Calculated properties

formula, space group, system, observed, method, volume per atom [Å³/atom]
cubic O3PbTi, -, -, "O3PbTi (P4mm): volume 12.68 Å³/atom (298 K, diffraction)", PBE, 12.5
MoS2Se2Ta, P-6m2, -, -, PBE+D3(BJ), 19.2
MgO6PtSr3, R-3c, -, "volume 13.56 Å³/atom (293 K, diffraction)", PET-OMat-S (machine-learned potential), 13.9
IrNa8O8Pt, P4/m, under uniaxial strain of +1.2% in the [110] direction, -, PET-OMAD-S (machine-learned potential), 13.3
Ge11Sn5, P3m1, under 1 GPa, -, GFN1-xTB (tight binding), 26.4
Co7Fe8Ni, P4/mmm, (001) plane strained biaxially by -1%, -, EAM (force field), 11.3
B6N5P, Cm, (010) plane strained biaxially by -1%, -, PBEsol, 6.7
fcc Co, -, -, volume 11.17 Å³/atom (diffraction), EAM (force field), 11.2